{"formula": "CdZnSeTe", "sg": "R3m", "case": "+1.5% uniaxial strain along [1-100], other dimensions held", "xc": "PET-MAD-S 1.6 (machine-learned potential)", "remark": "without LO-TO splitting", "ω_max(Γ) [cm-1]": 200}
{"formula": "As₂Te₃", "case": "freestanding sheet, uniaxial strain ε_xx = -1.5%, x ∥ shortest lattice vector", "xc": "PBEsol", "remark": "without LO-TO splitting", "ω_max(Γ) [cm-1]": 212}
{"formula": "matlockite-type SrFBr", "sg": "P4/nmm", "case": "-3% uniaxial strain along [110], other dimensions held", "xc": "PBE", "remark": "without LO-TO splitting", "ω_max(Γ) [cm-1]": 287}
{"formula": "Zn₃SeTe₂", "sg": "Immm", "xc": "PET-OMat-S (machine-learned potential)", "remark": "without LO-TO splitting", "ω_max(Γ) [cm-1]": 128}
{"formula": "HfZrO₄ (hafnium zirconium oxide)", "sg": "I-4m2", "case": "strained +4.5% in shear between [110] and [001]", "xc": "r²SCAN", "remark": "without LO-TO splitting", "ω_max(Γ) [cm-1]": 636}
{"formula": "wurtzite SiGe", "case": "+2.4% biaxial strain parallel to (11-20)", "observed": "Si0.5Ge0.5 (diamond-type random alloy, Fd-3m): highest zone-centre phonon 490 cm⁻¹ (film, 300 K, Raman scattering)", "xc": "GFN1-xTB (tight binding)", "remark": "without LO-TO splitting", "ω_max(Γ) [cm-1]": 321}
{"formula": "HgZnSSe", "sg": "R3m", "xc": "PBEsol", "remark": "without LO-TO splitting", "ω_max(Γ) [cm-1]": 270}
{"formula": "BaMgSe₂O₇", "sg": "Ama2", "xc": "SevenNet-0+D3(BJ) (machine-learned potential)", "remark": "without LO-TO splitting", "ω_max(Γ) [cm-1]": 820}
{"formula": "CuBiTe₂ (copper bismuth telluride)", "sg": "P-4m2", "xc": "SevenNet-0 (machine-learned potential)", "remark": "without LO-TO splitting", "ω_max(Γ) [cm-1]": 154}
{"formula": "Sr2ZrTiO6", "sg": "I4/m", "case": "-1% uniaxial strain along [001]", "xc": "r²SCAN", "remark": "without LO-TO splitting", "ω_max(Γ) [cm-1]": 830}
{"formula": "Cs₅RbCl₆ (cesium rubidium chloride)", "sg": "P2/m", "xc": "WC", "remark": "without LO-TO splitting", "ω_max(Γ) [cm-1]": 154}
{"formula": "YTlSSe", "sg": "R3m", "xc": "MACE-MPA-0 (machine-learned potential)", "remark": "without LO-TO splitting", "ω_max(Γ) [cm-1]": 220}
{"formula": "Nb₂AsP", "sg": "Imm2", "xc": "PBE", "remark": "without LO-TO splitting", "ω_max(Γ) [cm-1]": 366}
{"formula": "SiSn", "sg": "Pmma", "case": "-1.2% biaxial strain parallel to (100)", "xc": "PET-MAD-S 1.6 (machine-learned potential)", "remark": "without LO-TO splitting", "ω_max(Γ) [cm-1]": 427}
{"formula": "InGa₂Al₃Sb₆ (indium gallium aluminum antimonide)", "sg": "Cm", "xc": "PET-MAD-S 1.6 (machine-learned potential)", "remark": "without LO-TO splitting", "ω_max(Γ) [cm-1]": 318}
{"formula": "ScInN₂ (scandium indium nitride)", "sg": "P4/mmm", "case": "-0.5% uniaxial strain parallel to [100]", "xc": "PET-MAD-S 1.6 (machine-learned potential)", "remark": "without LO-TO splitting", "ω_max(Γ) [cm-1]": 515}
{"formula": "Ba₂Hf₂P₃I₃", "sg": "P-6m2", "xc": "PET-MAD-S 1.6 (machine-learned potential)", "remark": "without LO-TO splitting", "ω_max(Γ) [cm-1]": 353}
{"formula": "Pd₃NiSi₈ (palladium nickel silicide)", "sg": "Cmmm", "xc": "SevenNet-l3i5 (machine-learned potential)", "remark": "without LO-TO splitting", "ω_max(Γ) [cm-1]": 326}
{"formula": "β-InSe", "observed": "highest zone-centre phonon 227 cm⁻¹ (micro-Raman at room temperature)", "xc": "PET-OMAD-S+D3(BJ) (machine-learned potential)", "remark": "without LO-TO splitting", "ω_max(Γ) [cm-1]": 230}
{"formula": "Cd2SSe", "sg": "Pmn21", "xc": "PET-MAD-S 1.6 (machine-learned potential)", "remark": "without LO-TO splitting", "ω_max(Γ) [cm-1]": 274}
{"formula": "ZrPtSi (zirconium platinum silicide)", "sg": "F-43m", "case": "-1.5% biaxial strain parallel to (001)", "xc": "PET-MAD-S 1.6+D3(BJ) (machine-learned potential)", "remark": "without LO-TO splitting", "ω_max(Γ) [cm-1]": 295}
{"formula": "AlGaF₆ (aluminum gallium fluoride)", "sg": "R-3", "case": "+2.25% biaxial strain parallel to (0001)", "xc": "PBE", "remark": "without LO-TO splitting", "ω_max(Γ) [cm-1]": 656}
{"formula": "rock-salt CsF", "sg": "Fm-3m", "observed": "CsF (Fm-3m): highest zone-centre phonon 127 cm⁻¹ (film, far-infrared transmission)", "xc": "PBE+SOC", "remark": "without LO-TO splitting", "ω_max(Γ) [cm-1]": 119}
{"formula": "Pb₂CdCl₆ (lead cadmium chloride)", "sg": "P3m1", "xc": "rev-vdW-DF2", "remark": "without LO-TO splitting", "ω_max(Γ) [cm-1]": 214}
{"formula": "WMoAl10", "sg": "P312", "xc": "EAM (force field)", "remark": "without LO-TO splitting", "ω_max(Γ) [cm-1]": 280}
{"formula": "WMoO₄ (tungsten molybdenum oxide)", "sg": "P-6m2", "xc": "optB88-vdW", "remark": "without LO-TO splitting", "ω_max(Γ) [cm-1]": 717}
{"formula": "Hf₃Zr₂N₅ (hafnium zirconium nitride)", "sg": "R-3m", "xc": "PET-MAD-S 1.6 (machine-learned potential)", "remark": "without LO-TO splitting", "ω_max(Γ) [cm-1]": 511}
{"formula": "CuPt-ordered InGaSb₂", "case": "+1.5% biaxial strain in (0001), no Poisson relaxation", "xc": "PBEsol", "remark": "without LO-TO splitting", "ω_max(Γ) [cm-1]": 198}
{"formula": "HfSiCSn", "sg": "R3m", "xc": "rVV10", "remark": "without LO-TO splitting", "ω_max(Γ) [cm-1]": 700}
{"formula": "TiZrCN", "sg": "P4/mmm", "case": "-1.5% uniaxial strain parallel to [100]", "xc": "SevenNet-0 (machine-learned potential)", "remark": "without LO-TO splitting", "ω_max(Γ) [cm-1]": 522}
{"formula": "BiSbTe₃", "sg": "R3m", "case": "-1.5% biaxial strain parallel to (0001)", "observed": "unstrained BiSbTe3 (alloy, R-3m): highest zone-centre phonon 155.5 cm⁻¹ (Raman)", "xc": "PBE+D3(BJ)", "remark": "without LO-TO splitting", "ω_max(Γ) [cm-1]": 163}
{"formula": "CdCl₂ (cadmium chloride)", "case": "freestanding sheet, under an in-plane biaxial strain of -0.8%", "xc": "LDA", "remark": "without LO-TO splitting", "ω_max(Γ) [cm-1]": 247}